{"formula": "tetragonal Ba4Co4Si3Ge", "sg": "#107", "xc": "DFT-PBEsol", "formation energy [eV/atom]": -0.5}
{"formula": "tetragonal Ti8Zn", "sg": "#139", "case": "(100) face, 8.6-Å-thick slab", "xc": "vdW-DF2", "E_vac − EF [eV]": 3.8}
{"formula": "tetragonal PtAgCu2", "sg": "#123", "case": "(110) face, 7.9-Å-thick slab", "xc": "DFT-PBEsol", "remark": "doubtful", "electronic density of states near the Fermi level (within about 0.2 eV) [states/eV per atom]": 0.469}
{"formula": "TiAg2Cu3Al4", "sg": "Cm", "case": "(010) surface, 4.1 Å film", "xc": "DFT (r2SCAN)", "surface energy per unit area [J m⁻²]": 1.2}
{"formula": "TiTaN", "sg": "P3m1", "case": "P substituting for N, 1 in 9", "xc": "mBEEF", "remark": "doubtful: it includes the strain energy of another functional's geometry", "substitutional energy [eV]": 3.4}
{"formula": "tetragonal Zr2Ti2PdAu", "sg": "#119", "xc": "optB86b-vdW", "remark": "doubtful: it includes the strain energy of another functional's geometry", "formation energy [eV/atom]": -0.4}
{"formula": "trigonal Zr2S", "sg": "#164", "xc": "DFT (r2SCAN)", "V/N [Å^3/atom]": 20}
{"formula": "hexagonal niobium(IV) carbide", "sg": "#187", "experiment": "NbC (Fm-3m): volume = 11.16 Å³/atom (diffraction)", "xc": "DFT (r2SCAN)", "V/N [Å^3/atom]": 12}
{"formula": "trigonal Sc3CoIn3Ge2", "sg": "#157", "case": "substitutional Pb on the Ge site (PbGe), 1 out of 6", "xc": "DFT-PBEsol", "electronic density of states near the Fermi level (within about 0.4 eV) [states/eV per atom]": 0.475}
{"formula": "NiWO4", "sg": "P2/c", "case": "Sb substituting for W, 1 in 4", "experiment": "undoped NiWO4 (monoclinic wolframite, P2/c): band gap = 3.0 eV (powder, 300 K, optical absorption)", "xc": "hybrid DFT (HSE06)", "remark": "not the ground state; doubtful", "theoretical largest spacing between adjacent energy levels near the Fermi level [eV]": 1.250}
{"formula": "monoclinic ordered Sn0.1875Ge0.4375Si0.375", "sg": "#8", "xc": "r2SCAN+SOC", "electronic density of states near the Fermi level (within about 0.4 eV) [states/eV per atom]": 0.048}
{"formula": "tetragonal Zr3In2Al", "sg": "#123", "case": "substitutional Zn on the Al site (ZnAl), 1 out of 4", "xc": "N12", "electronic density of states near the Fermi level (within about 0.4 eV) [states/eV per atom]": 0.719}
{"formula": "monoclinic MgRuO4", "sg": "#13", "xc": "MACE-MPA-0 (machine-learned potential)", "arithmetic mean of the Voigt and Reuss shear moduli [GPa]": 48.71, "Young's modulus (Voigt–Reuss–Hill average) [GPa]": 127.9, "νH": 0.313, "longitudinal acoustic velocity (polycrystalline average) [km s⁻¹]": 6.173, "S-wave velocity of the polycrystalline material [km s⁻¹]": 3.221, "θD^el [K]": 480.1}
{"formula": "tetragonal Pd4Au5", "sg": "#139", "case": "(100) face, 8.5-Å-thick slab", "xc": "DFT (r2SCAN)", "E_vac − EF [eV]": 5.0}
{"formula": "tetragonal YMn2GeSi", "sg": "#107", "case": "(100) face, 7.7-Å-thick slab", "xc": "DFT (LDA)", "E_vac − EF [eV]": 4.4}
{"formula": "trigonal Ta3MoC2", "sg": "#156", "case": "neutral interstitial C (C_i), 24 atoms/cell", "xc": "AM05", "electronic density of states near the Fermi level (within about 0.4 eV) [states/eV per atom]": 0.361}
{"formula": "filled Re3B-type V3PN", "case": "(110) face, 11.7-Å-thick slab", "experiment": "bulk V3PN (filled Re3B type, Cmcm): band gap = 0 eV (a metal, no gap)", "xc": "hybrid DFT (HSE06)", "theoretical band gap [eV]": 0.0}
{"formula": "cubic V3Al", "sg": "#223", "case": "substitutional Ge on the Al site (Ge_Al), Ge doping level: 25%", "xc": "hybrid DFT (HSE06)", "electronic density of states near the Fermi level (within about 0.4 eV) [states/eV per atom]": 0.738, "near-EF spin polarization [%]": -40.68, "net magnetic moment of the simulation cell (spin only) [μB]": 6.652, "largest single-site spin moment (m_max) [μB]": 0.429}
{"formula": "monoclinic SrCuInSe3", "sg": "#11", "case": "(010) face, 10.1-Å-thick slab", "xc": "DFT (LDA)", "remark": "doubtful: it includes the strain energy of another functional's geometry", "surface energy per unit area [J m⁻²]": 0.6}
{"formula": "ε-iron monosilicide", "sg": "#198", "case": "substitutional Ir on the Si site (IrSi), Ir doping level: 6.25%", "xc": "DFT (r2SCAN)", "remark": "doubtful: the moment doesn't fit the electron count, so bands are partly filled on this k-mesh", "net magnetic moment of the simulation cell (spin only) [μB]": 22.74, "largest single-site spin moment (m_max) [μB]": 2.379}
{"formula": "triclinic Cu4In4TeSe3S4", "sg": "#1", "xc": "PET-OMat-S+D3(BJ) (machine-learned potential)", "S-wave velocity of the polycrystalline material [km s⁻¹]": 1.970, "θD^el [K]": 231.4}
{"formula": "In2Ga3AlN6", "sg": "R3", "case": "P substituting for N (site 4 of 4), 1 in 12", "xc": "DD-r2SCANH", "theoretical largest spacing between adjacent energy levels near the Fermi level [eV]": 2.342, "theoretical E_gap (HOMO-LUMO) [eV]": 2.342}
{"formula": "NaCd7O8", "sg": "P4/mmm", "case": "far pair", "xc": "HISS", "electronic density of states near the Fermi level (within about 0.4 eV) [states/eV per atom]": 0.395}
{"formula": "tetragonal Au2Ag3", "sg": "#139", "case": "substitutional Zn on the Ag site (ZnAg) (next to 4 Ag and 8 Au), 1 out of 15", "xc": "DFT (r2SCAN)", "substitutional energy [eV]": -0.2}
{"formula": "orthorhombic Mg3Zn5S3O2SeTe2", "sg": "#25", "xc": "DFT (r2SCAN)", "electronic density of states near the Fermi level (within about 0.4 eV) [states/eV per atom]": 0.058}
{"formula": "KNbO3", "sg": "Pm", "case": "Al substituting for Nb, 1 in 8", "xc": "DFT (r2SCAN)", "net magnetic moment of the simulation cell (spin only) [μB]": 2, "largest single-site spin moment (m_max) [μB]": 0.420}
{"formula": "Cd4Se3Te", "sg": "Pc", "xc": "DFT (r2SCAN)", "theoretical largest spacing between adjacent energy levels near the Fermi level [eV]": 0.982, "theoretical E_gap (HOMO-LUMO) [eV]": 0.982}
{"formula": "rhombohedral BiSbSeTe2", "sg": "#166", "case": "ultrathin sheet, 1L", "xc": "MS0", "hole effective mass (harmonic mean over directions) [m_e]": 0.276}
{"formula": "Y4N2Te3", "sg": "C2/m", "xc": "HLE16", "remark": "doubtful", "hole effective mass (harmonic mean over directions) [m_e]": 0.746}
{"formula": "LaYAuSi3", "sg": "Fmmm", "case": "neutral Si-on-Au antisite, 24-atom cell, from the pure elements", "xc": "PET-MAD-S 1.6 (machine-learned potential)", "ΔEf [eV]": 1.3}
{"formula": "orthorhombic Cd4HgSeTe4", "sg": "#44", "case": "(100) face, 9.1-Å-thick slab", "xc": "DFT (r2SCAN)", "electron affinity [eV]": 4.0}
{"formula": "tetragonal zinc gallium sulfide", "sg": "#111", "case": "substitutional P on the S site (PS), 1 out of 16", "xc": "hybrid DFT (HSE06)", "theoretical largest spacing between adjacent energy levels near the Fermi level [eV]": 1.779, "theoretical E_gap (HOMO-LUMO) [eV]": 1.779, "net magnetic moment of the simulation cell (spin only) [μB]": 1, "largest single-site spin moment (m_max) [μB]": 0.473}